- orthorhombic perovskite strontium plumbate: RPBE formation enthalpy -1.55 eV per atom; vs experimental value: formation enthalpy -949.4 kJ/mol (powder, 298.15 K, isoperibol solution calorimetry in 6M HCl)
- lanthanum copper oxytelluride [P4/nmm]: optB86b-vdW atomic volume 20.1 Å³/atom
- pyrochlore neodymium zirconate: PBE atomic volume 14.2 Å³/atom; vs experimental value: volume 13.86 Å³/atom (diffraction)
- AlB2-type titanium diboride [P6/mmm]: revPBE cell parameter a 3.045 Å, lattice constant c 3.241 Å; vs experimental value: a = 3.029, c = 3.228 Å (diffraction)
- rock-salt AgBr [Fm-3m]: r²SCAN longitudinal elastic wave velocity 3.02 km/s, S-wave velocity VS 1.25 km/s, Debye temperature 145 K; vs experimental value: longitudinal speed of sound 3.06 km/s (low temperature, LA phonon velocity near zone centre), Debye temperature 144 K
- cubic Cs₂KMnF₆: rVV10 cell parameter a 9.040 Å; vs experimental value: a = 9.067 Å (single crystal, single-crystal X-ray diffraction)
- La2S3 [Pnma]: BEEF-vdW longitudinal elastic wave velocity 4.74 km/s, S-wave velocity VS 2.53 km/s, Debye temperature 285 K; vs experimental value: Debye temperature 317 K (α)
- Ca(OH)2 [P-3m1]: r2SCAN+rVV10 (remark: the highest polar mode's) transverse optical phonon frequency at the Γ point 3760 cm⁻¹
- Cu₃CdTi₄O₁₂ [Im3̄]: r2SCAN+D3 formation enthalpy -2.35 eV per atom
- PbCl2-type thorium(IV) sulfide: r2SCANh atomic volume 22.6 Å³/atom; vs experimental value: volume 22.29 Å³/atom (diffraction)
- barium manganese arsenide [I4/mmm]: rVV10 site-resolved spin magnetic moment of Mn 3.29 μ_B; vs experimental value: ordered moment 3.88 μB (tetragonal ThCr2Si2-type, for Mn, 10 K, neutron powder diffraction)
- EuCdGeS₄ [Ama2], based on the r2SCAN crystal structure: B3LYP calculated band gap 2.23 eV; vs experimental value: band gap 2.5 eV